First-principles data

Formula & Space group & System & Functional & Computed band gap Eg [eV] & measured \\
\hline
Rb3TlCl4 & I4/mmm & (100) in-plane biaxial strain of +3% & r2SCAN+SOC & 3.62 & - \\
ordered WS0.75Se1.25 & P3m1 & (0001) in-plane biaxial strain of -2.4% & M08-SO & 3.04 & - \\
ScSnSbTe4 & R3m & uniaxial strain ∥ [0001]: +1% & optB86b-vdW & 0.50 & - \\
ScAl2N3 & P-6m2 & uniaxially strained by +1.5% along [1-100], zero transverse strain & r2SCAN meta-GGA & 2.87 & - \\
Pd & - & uniaxial strain ∥ [111]: -1.6% & GW (G0W0@PBEsol) & 0.00 & unstrained Pd (Fm-3m): band gap = 0 eV (a metal, no gap) \\
monoclinic GaTe & C2/m & +3% uniaxial strain along [010] & HSEsol & 1.31 & unstrained GaTe (monoclinic layered, C2/m): band gap = 1.66 eV (photoluminescence) \\
KLiCdS2 & P3m1 & - & TM & 1.72 & - \\
wolframite-type ZnWO4 & - & - & GW (G0W0@HSE06) & 4.93 & - \\